Computed values

Formula	Symmetry	Case	observed	Functional	Remark	Magnetization M [μB per atom]
MnCu₄Cd₅	P4/mmm, tetragonal	-	-	MS-PBEl	-	0.4
Fe₅Co₂Ni₅	C2/m, monoclinic	-	-	vdW-DF-C09	-	1.6
Ti₂Si₂CrC₅	P3m1, trigonal	-	-	rSCAN	-	0.2
Ba2Mn3Sb2O2	I4/mmm	-	-	PBEsol	-	0.9
InGaCrAlO₆	R3, rhombohedral	parallel spin configuration	-	HISS	-	0.3
B2 TiAu	Pm-3m	at 7.5 GPa	-	r2SCAN+SOC	doubtful	0.5
CsKMoOF₅	Imm2, orthorhombic	-	-	PBEsol	-	0.1
VPt₂S₂Se₄	P3̄m1, trigonal	magnetic moments reversed on every other (0001) plane	-	r2SCAN+D3(BJ)	-	0.0
MnRuNi2Al4	P4/mmm	-	-	HSE06	-	0.4
Sr2NiO4	I4/mmm	spins alternating (110) planes	-	HSE06	-	0.0
Nb₂Fe₃Co	R3̄m, rhombohedral	-	-	AM05	-	0.7
Cr₅NiTe₈	P2/m, monoclinic	-1% (001) biaxial strain	-	HSE06	doubtful	1.0
HfVPb₃S₁₀	P3m1, trigonal	-	-	HSE06+D3(BJ)	-	0.1
TbCuAs₂	P4/nmm, tetragonal	-	-	r2SCAN	-	1.5
Sc₂FeIr₂CoAl₂	P4̄m2, tetragonal	-	-	r2SCAN	-	0.3
NaMnO2	P-1	on the lattice of AgMnO2	-	r2SCAN	-	0.0
ZnNiO₂	Pmmm, orthorhombic	-	-	HSE06	-	0.0
SrSn₂NiF₈	P2/m, monoclinic	-	-	PBEsol+SOC	-	0.2
LaCrCl₂F₄	I4/mmm, tetragonal	magnetic moments reversed on every other (101) plane	-	r2SCAN	-	0.0
MnCo4Ni	P2/m	-	-	PBEsol	-	1.5
KCdCrBr6	P312	+1% biaxial strain in the (0001) plane	-	LDA	-	0.3
Nb3Co8Ni	P3m1	at 12 GPa	-	PBEsol	-	0.1
Pd3CoPtNi5	Pm	on the lattice of Fe3CoPtNi5	-	PBEsol	-	0.6
Fe₆Al₂SnPb₃	Imm2, orthorhombic	under an applied pressure of 9 GPa	-	HSEsol	-	1.2
cubic BaFeO₃	-	+2.4% strain applied along the [001] axis	unstrained BaFeO3 (cubic perovskite, Pm-3m): saturation moment per atom 0.7 μB (powder, in a saturating field, magnetisation)	LDA	-	0.7
Mn₅Ir₄	I4/mmm, tetragonal	under an applied pressure of 3 GPa	-	HSE06	not the ground state; doubtful: the cell isn't fully relaxed	2.2
MnCo₅Tl₆	Cmmm, orthorhombic	-1% (001) biaxial strain	-	HSE06	-	1.2
HoKSe₂	R3̄m, rhombohedral	-	-	HISS	-	1.0
CsCrS₂	Immm, orthorhombic	-	-	PBEsol	-	0.1
C6H18Cr2N12	R-3	+1.6% uniaxial strain along [1-100]	-	SOGGA11	-	0.2
V₅S₄Se₆	P3m1, trigonal	same cell size and shape as Sn₅S₄Se₆	-	MS0	-	0.4
uranium arsenide (UAs)	Pm3̄m, cubic	-	-	r2SCAN	-	1.5